* D019 MoCo3: vdW-DF-C09 magnetic moment per atom 0.1 μB per atom
* CaMgSbCl [#166]: r²SCAN+D3(BJ) hole effective mass (harmonic mean over directions) 0.459 m_e
* YRuSi [#187]: LDA (remark: doubtful: it relaxed to a cell whose proportions differ from the given one's by over 8%) formation energy from the elements -0.6 eV atom⁻¹
* SrInGeH [#156]: PBEsol K_0 45 GPa
* Rb2I2BrCl [#8], [001], [010] shear strain component = +1.12%: PBEsol strain energy 0.141 meV/atom, shear component of the stress tensor 0.097 GPa
* HfInSn [Cmcm]: HSE12s computed E_gap 0.0 eV
* NaICl2 [C2/c]: MS-B86bl computed E_gap 2.2 eV
* CsRbCa2Sb2 [P4mm]: r2SCAN (remark: doubtful) electron band mass 0.65 m_e
* titanium disulfide (TiS2) [#186], +1.6% equibiaxial strain in (0001): HSE06+D3(BJ) computed E_gap 0.7 eV [lab value: unstrained TiS2 (C6 (CdI2 type), P-3m1): optical gap 0.7 eV (298 K, near-stoichiometric, slightly Ti-rich)]
* Co2RhNi3Mg6 [#71], -2% equibiaxial strain in (001): HSE06 volume per atom 13 Å3/atom
* MgSc2Rh [#99], 6 GPa: HSE06 frequency of the lowest Γ-point optical mode (negative values denote imaginary frequencies) 145.7 cm^-1
* Sc4As3S [#65], +2% biaxial strain in (001), no Poisson relaxation: PET-MAD-S 1.6 (machine-learned potential) (remark: without LO-TO splitting) maximum zone-center phonon frequency (no LO-TO splitting) 246 cm^-1
* AlB4N5 [#82], +4.5% biaxial strain in (001), no Poisson relaxation: GFN1-xTB (tight binding) strain energy 55.32 meV/atom, average in-plane stress (tensile positive) 25.99 GPa
* BeCdGeSO3 [#1]: PBEsol elastic Debye temperature θ_D 390.4 K
* zincblende indium phosphide [#216]: PET-OMAD-S (machine-learned potential) (remark: without LO-TO splitting) maximum zone-center phonon frequency (no LO-TO splitting) 295 cm^-1 [lab value: highest zone-centre phonon 304 cm⁻¹ (at room temperature, by Raman scattering, on a single crystal)]
* Ba2Ag2O3 [C2/m]: RS-DDH computed E_gap 3.8 eV